KNa2VO4 (I-42m) by DD-PBE0 -> calculated band gap 7.71 eV
Ga3P2Sb (I-4m2), +0.8% biaxial strain in the (001) plane by PBEsol -> lowest optical phonon at the zone centre (negative if imaginary) 61.75 cm⁻¹, mean lattice thermal conductivity at 300 K 22.12 W/(m K), lattice thermal conductivity across the c axis at 300 K 25.59 W/(m K), mean lattice thermal conductivity at 300 K with a single isotope of each element 22.92 W/(m K)
CaS2 (C2/c) by r2SCAN -> calculated band gap 1.54 eV
Cu3Ga2Al (P4/mmm) by LDA -> formation energy -0.07 eV per atom
TaWMo2N4 (P-3m1), at 6 GPa by r2SCAN+SOC -> volume 10.0 Å³ per atom
AgCuBi (F-43m) by HISS -> density of states within about 0.4 eV of the Fermi level 0.313 states/eV per atom
half-Heusler LiMgSb (F-43m) by GW (G0W0@PBE) -> calculated smallest direct gap 2.634 eV
CaInVF6 (P312), -0.75% uniaxial strain along [0001] by r2SCAN+rVV10 -> volume 17.1 Å³ per atom
BaGaPO (P3m1) by PBEsol -> lowest optical phonon at the zone centre (negative if imaginary) 87.42 cm⁻¹, mean electronic relative permittivity 7.836, long-wavelength refractive index (mean over directions) 2.799
Ba3La4O9 (R-3) by PBEsol (remark: without LO-TO splitting) -> highest zone-center phonon 630 cm⁻¹
SrBi2O4 (R-3m) by CAM-B3LYP -> calculated smallest direct gap 6.496 eV
AgY2 (P4/mmm) by LDA -> formation energy -0.23 eV per atom
Sc2AsN (P4/mmm) by PET-OMAD-S (machine-learned potential) (remark: doubtful: the cell and its end members may not have kept one structure) -> energy of mixing from ScN and ScAs in the Fm-3m structure 553.4 meV/atom
InAl4N5 (R-3m), +1.6% biaxial strain in the (0001) plane by r2SCAN -> energy relative to the unstrained cell 9.310 meV/atom, mean in-plane stress, positive in tension 9.973 GPa
Rb2PbZnF6 (Fm-3m) by HSE06+BSE -> binding energy of the lowest direct exciton 1.154 eV, energy of the lowest bright exciton 5.194 eV, refractive index at 589 nm with excitons 1.704
ordered ZnGa0.5Al0.5 (C2/m) by r2SCAN (remark: doubtful) -> lattice constant c 4.801 Å
Ga4Al3N7 (R3m), on the lattice of Sc4Al3N7 by PBEsol -> lowest optical phonon at the zone centre (negative if imaginary) 52.82 cm⁻¹
Sc4Mn5RuSn2 (C2/m) by HSE06 -> density of states within about 0.4 eV of the Fermi level 0.474 states/eV per atom, spin polarisation near the Fermi level -27.53 %, largest spin moment on one atom 4.245 μB, energy of mixing from Sc2Ru3Sn and Sc2Mn3Sn in the P-3m1 structure 6.097 meV/atom
Y2NiZnSi2 (Pmm2), at 7.5 GPa by r2SCAN -> volume 17.7 Å³ per atom
W2SO5 (P4mm), +0.5% biaxial strain in the (110) plane by HSE06 (remark: without LO-TO splitting) -> highest zone-center phonon 1083 cm⁻¹
Ba2LiAuAs2 (P-6m2), -2% biaxial strain in the (10-10) plane by PBEsol -> density of states within about 0.2 eV of the Fermi level 0.019 states/eV per atom, energy relative to the unstrained cell 6.559 meV/atom, mean in-plane stress, positive in tension -2.071 GPa
ordered Sn0.1Si0.3Ge0.6 (Cm), at 8 GPa by DD-PBE0 -> calculated smallest direct gap 0.808 eV
Zr3N2 (R-3m), at 3 GPa by r2SCAN (remark: without LO-TO splitting) -> highest zone-center phonon 494 cm⁻¹
CoPd5 (P-62m) by MEAM (force field) (remark: without LO-TO splitting) -> highest zone-center phonon 245 cm⁻¹
Ca2SrBr6 (P-62m) by LAK (remark: doubtful) -> hole mass (harmonic mean over directions) 3.580 m_e
TiZn5 (Cmmm) by LDA -> density of states within about 0.2 eV of the Fermi level 0.454 states/eV per atom
rhombohedral perovskite LaCrO3 by PBEsol (remark: not the ground state) -> lattice constant a 5.512 Å, lattice constant c 13.11 Å, density 6.901 g/cm³, mean distance to the nearest neighbour 2.050 Å; vs experiment: a = 5.53, c = 13.354 Å (diffraction); LaCrO3 (Pnma): density = 6770 kg/m³ (298 K, theoretical density from lattice constants)
NiAu2Cu (Pmmm) by PBEsol (remark: doubtful: it relaxed to a cell whose proportions differ from the given one's by over 8%) -> formation energy 0.01 eV per atom
CsBeBrCl2 (Cc), +1.2% uniaxial strain along [100] by PBEsol (remark: without LO-TO splitting) -> highest zone-center phonon 596 cm⁻¹
AsN (C2/m) by rev-vdW-DF2 -> volume 23.7 Å³ per atom
Nb2Co (I4/mcm), +1.5% biaxial strain in the (110) plane by r2SCAN -> calculated band gap 0.00 eV
ordered BeSe0.5Te0.5 (I-42d), +2.25% biaxial strain in the (100) plane, other dimensions held by OFR2 -> energy relative to the unstrained cell 9.196 meV/atom, mean in-plane stress, positive in tension 3.246 GPa